Benchmark for K2TiCl6 (Fm-3m)

### Volume
| source | value | notes |
|---|---|---|
| SevenNet-l3i5 (machine-learned potential) | 27.99 Å³/atom | calculated |
| LDA | 23.21 Å³/atom | calculated |
| experiment | 26.08 Å³/atom | diffraction |